DFT results

When Al2 B1 Ga1 N4 (space group I$\bar{4}$2m) (+1.6% biaxial strain in the (100) plane) is calculated with DFT (PBEsol), the Poisson's ratio (Voigt–Reuss–Hill average) is 0.227, the aggregate compressional wave velocity V$_P$ is 9.903 km/s, the polycrystalline transverse sound velocity is 5.882 km/s and the Debye temperature (elastic) is 915.2 K.

We ran DFT (PBEsol) on B1 CaS (-0.75% biaxial strain in the (001) plane) and found that its Poisson's ratio (Voigt–Reuss–Hill average) is 0.228, its aggregate compressional wave velocity V$_P$ is 6.721 km/s, its polycrystalline transverse sound velocity is 3.991 km/s and its Debye temperature (elastic) is 469.2 K.

We ran DFT (PBEsol) on As1 Ga1 and found that its Poisson's ratio (Voigt–Reuss–Hill average) is 0.242, its H$_V$ (empirical estimate) is 6.530 GPa, its aggregate compressional wave velocity V$_P$ is 4.902 km/s, its polycrystalline transverse sound velocity is 2.858 km/s and its Debye temperature (elastic) is 333.4 K. In experiments on it, the Poisson's ratio is 0.24, the Vickers hardness is 6.8 GPa (load 0.5 N, 295 K), the longitudinal speed of sound is 5.24 km/s, the transverse speed of sound is 3.35 km/s (single crystal, 300 K, piezoelectrically active shear mode) and the Debye temperature is 347 K (calorimetric, heat capacity from 1 to 30 K).

When pyrite FeS$_2$ (space group Pa$\bar{3}$) is calculated with DFT (PBEsol), the Poisson's ratio (Voigt–Reuss–Hill average) is 0.175, the aggregate compressional wave velocity V$_P$ is 8.551 km/s, the polycrystalline transverse sound velocity is 5.369 km/s and the Debye temperature (elastic) is 756.1 K. Measurements on it find a Poisson's ratio of 0.15 (pyrite, isotropic polycrystalline average), a longitudinal speed of sound of 8000 m/s, or 8 km/s (pyrite, average velocity for the mineral), a transverse speed of sound of 5030 m/s (pyrite) and a Debye temperature of 645 K (calorimetric, from T^3 region of heat capacity).

When PdBiSe (space group P213) is calculated with DFT (PBEsol), the Poisson's ratio (Voigt–Reuss–Hill average) is 0.353, the aggregate compressional wave velocity V$_P$ is 3.720 km/s, the polycrystalline transverse sound velocity is 1.773 km/s and the Debye temperature (elastic) is 211.5 K. Experiment gives it a Debye temperature of 186 K (calorimetric, low-temperature heat capacity).

We ran DFT (PBEsol) on half-Heusler TiPtGe (space group F$\bar{4}$3m) (at 3 GPa) and found that its Poisson's ratio (Voigt–Reuss–Hill average) is 0.339, its aggregate compressional wave velocity V$_P$ is 5.120 km/s, its polycrystalline transverse sound velocity is 2.530 km/s and its Debye temperature (elastic) is 328.9 K.

When Ta (space group Im-3m) is calculated with PET-OMAD-S (machine-learned potential), the Poisson's ratio (Voigt–Reuss–Hill average) is 0.431, the aggregate compressional wave velocity V$_P$ is 3.527 km/s, the polycrystalline transverse sound velocity is 1.230 km/s and the Debye temperature (elastic) is 159.9 K. As measured, it has a Poisson's ratio of 0.35 (annealed), a longitudinal speed of sound of 4162 m/s (isotropic, derived from tabulated elastic moduli), a transverse speed of sound of 2090 m/s (isotropic, derived from tabulated elastic moduli) and a Debye temperature of 245 K (bcc, 298 K).

When bromargyrite (AgBr) is calculated with DFT (PBE), the Poisson's ratio (Voigt–Reuss–Hill average) is 0.397, the aggregate compressional wave velocity V$_P$ is 2.837 km/s, the polycrystalline transverse sound velocity is 1.172 km/s and the Debye temperature (elastic) is 135.2 K. Experiment gives AgBr (Fm-3m) a Poisson's ratio of 0.401 (isotropic-solid value), a longitudinal speed of sound of 3.06 km/s (low temperature, LA phonon velocity near zone centre) and a Debye temperature of 137 K (NaCl type, from elastic constants).